How well do first-principles methods describe Sb (Fm-3m)?

Lattice constant a. Calculations give 4.787 Å with DFT (PBE) and 4.772 Å with DFT (r2SCAN). Experiment gives 4.61 Å (diffraction).

Volume. Calculations give 27.8 Å³/atom with revPBE, 26.61 Å³/atom with SCAN, 27.43 Å³/atom with DFT (PBE), 27.39 Å³/atom with PET-OMat-S (machine-learned potential), 27.47 Å³/atom with CHGNet 0.3.0 (machine-learned potential), 26.66 Å³/atom with r2SCAN+D4, 27.13 Å³/atom with MACE-MPA-0 (machine-learned potential), 26.3 Å³/atom with PBEsol+SOC, 29.23 Å³/atom with LAK, 25.86 Å³/atom with DFT (LDA), 27.11 Å³/atom with PET-MAD-S 1.6 (machine-learned potential), 25.84 Å³/atom with MS2, 26.04 Å³/atom with DFT (PBEsol) and 27.16 Å³/atom with DFT (r2SCAN). Experiment gives 24.49 Å³/atom (diffraction).